Computed values

According to DFT-r2SCAN, Al3Ga2Sc3P8 in Cmm2, #35 (+0.8% biaxial strain in the (001) plane) has a distance from Al to its farthest first-shell neighbor of 2.393 Å and a strain perpendicular to the (001) plane of -0.887 %.
According to DFT-r2SCAN, copper sulphate in I-4, #82 has a mean atomic volume of 12.6 Å^3/atom. Experiment gives CuSO4 (Pnma) a volume of 11.27 Å³/atom (100 K, diffraction).
At the PET-OMat-S (machine-learned potential) level, TiRbSe2 in C2/c, #15 shows a mean atomic volume of 34.5 Å^3/atom.
According to DFT-HSE06, ScCuBe2Te4 in Aem2, #39 has a formation enthalpy of -0.61 eV atom⁻¹.
At the LDA+U level, SnCuBaF6 in C2, #5 shows a highest spin moment of any atom of 0.777 μ_B.
At the DFT-r2SCAN level, Sn4S3Te in Cmmm shows a formation enthalpy of -0.33 eV atom⁻¹.
At the DFT (LDA) level, ScSbSe3 in Cc, #9 (remark: doubtful: it includes the strain energy of another functional's geometry) shows a formation enthalpy of -0.88 eV atom⁻¹.
At the MACE-MPA-0 (machine-learned potential) level, CuGaOSe in P3m1 (at 2.5 GPa) shows a mean atomic volume of 16.7 Å^3/atom.
At the MS1 level, Ir6TiHf in Fm-3m, #225 (remark: doubtful: it includes the strain energy of another functional's geometry) shows a formation enthalpy of -0.77 eV atom⁻¹.
At the DFT-HSE06 level, BaSrRhH5 in Imm2 (+2.4% uniaxial strain along [100], other dimensions held) shows a hole eff. mass (directional harmonic avg.) of 1.545 m0, an energy relative to the unstrained structure of 1.291 meV atom⁻¹ and an axial stress under uniaxial loading (tensile positive) of 1.455 GPa.
According to WC, AlB2-type TaB2 in P6/mmm (-1% uniaxial strain along [0001]) has a calculated bandgap of 0.00 eV. Measurements on unstrained TaB2 (P6/mmm) find a band gap of 0 eV (metallic, no gap).
According to r2SCAN+D3(BJ), In2Zn2S2Se3 in P-3m1, #164 (remark: without LO-TO splitting) has a highest Γ-point phonon frequency of 381 cm⁻¹.